Calculated properties

compound; space group; theory; remark; result; experimental value
thiospinel CuV2S4; -; rev-vdW-DF2; -; E_form -0.85 eV/atom; -
CaZn2; Imma, #74; B3LYP; -; mean atomic volume 22.3 Å3/atom; -
ErPdSb; F-43m; HSE06+D3; -; mean atomic volume 21.9 Å3/atom; -
Cs2TlAgBr6; Fm-3m; vdW-DF3-opt2; -; cell parameter a 11.079 Å; a = 11.08 Å
B1 table salt; -; vdW-DF3-opt2; -; frequency of the q = 0 transverse optical mode 175 cm^-1; zone-centre TO phonon 165 cm⁻¹ (table mostly at 300 K)
AuGa2; Fm-3m; BEEF-vdW; -; "isotropic modulus of rigidity 13.5 GPa; aggregate Young's modulus 37.4 GPa; isotropic Poisson ratio ν 0.379; single-crystal elastic constant C11 63.1 GPa; single-crystal elastic constant C12 45.7 GPa; single-crystal elastic constant C13 45.7 GPa"; -
Ba4Ru3O10; Cmce; r2SCAN0; -; mean atomic volume 14.8 Å3/atom; -
TiCoSn; F-43m, #216; r2SCAN+D4; -; mean atomic volume 17.2 Å3/atom; volume 17.97 Å³/atom (diffraction)
PdPb2; I4/mcm, #140; MS2; -; "longitudinal acoustic velocity (vL) 3.01 km s⁻¹; vT 1.37 km s⁻¹; Debye temperature 161 K"; Debye temperature 152 K (calorimetric, low-temperature specific heat)
Ba3InS4Cl; I4/mcm; revPBE+D3; -; "cell parameter a 8.292 Å; cell parameter along the c axis 14.392 Å"; a = 8.361, c = 14.381 Å (296 K, diffraction)
Ba3Tb2P4S16; Pbcn, #60; HSE06; 4f levels left out; computed lowest direct bandgap 3.45 eV; -
defect chalcopyrite cadmium indium telluride; -; PBEsol; -; mean atomic volume 34.5 Å3/atom; volume 34.10 Å³/atom (diffraction)